{"compound": "V2Ba3S7", "space_group": "P63, hexagonal", "method": "r2SCAN+rVV10", "calculated lowest direct bandgap [eV]": 0.33}
{"compound": "HfGe(BO3)2", "space_group": "R-3", "method": "DFT (r2SCAN)", "calculated lowest direct bandgap [eV]": 4.14, "calculated band gap in the presence of spin-orbit coupling [eV]": 4.01}
{"compound": "RbSmC2O6", "space_group": "C2/c, monoclinic", "method": "DFT (r2SCAN)", "remark": "4f levels left out", "calculated lowest direct bandgap [eV]": 4.84}
{"compound": "Rb2LiAlBi2", "space_group": "Ibam", "method": "r2SCAN+rVV10", "calculated lowest direct bandgap [eV]": 1.05, "calculated band gap in the presence of spin-orbit coupling [eV]": 0.48}
{"compound": "Al3AgAs2Te2", "space_group": "P-4m2, tetragonal", "method": "r2SCAN+rVV10", "calculated lowest direct bandgap [eV]": 1.25, "calculated band gap in the presence of spin-orbit coupling [eV]": 1.09}
{"compound": "Bi2Ge2S5", "space_group": "P-3m1", "method": "r2SCAN+rVV10", "calculated lowest direct bandgap [eV]": 0.79, "calculated band gap in the presence of spin-orbit coupling [eV]": 0.37}
{"compound": "VBaO3", "space_group": "P1, triclinic", "method": "r2SCAN+U", "calculated lowest direct bandgap [eV]": 0.81}
{"compound": "half-Heusler BiCoZr", "method": "DFT (r2SCAN)", "calculated lowest direct bandgap [eV]": 1.88, "calculated band gap in the presence of spin-orbit coupling [eV]": 1.11}
{"compound": "AuLaOS", "space_group": "Cmme, orthorhombic", "method": "DFT (r2SCAN)", "calculated lowest direct bandgap [eV]": 1.38, "calculated band gap in the presence of spin-orbit coupling [eV]": 1.11}
{"compound": "CoMgCuO4", "space_group": "Imma, orthorhombic", "method": "r2SCAN+U", "calculated lowest direct bandgap [eV]": 0.96}
{"compound": "Mg4Te3S", "space_group": "Pmm2", "method": "r2SCAN+rVV10", "calculated lowest direct bandgap [eV]": 2.40, "calculated band gap in the presence of spin-orbit coupling [eV]": 2.24}
{"compound": "CsCdBr3", "space_group": "P63/mmc", "method": "r2SCAN+rVV10", "calculated lowest direct bandgap [eV]": 3.53, "observed": "optical gap = 4.1 eV (experimental value quoted from earlier work)"}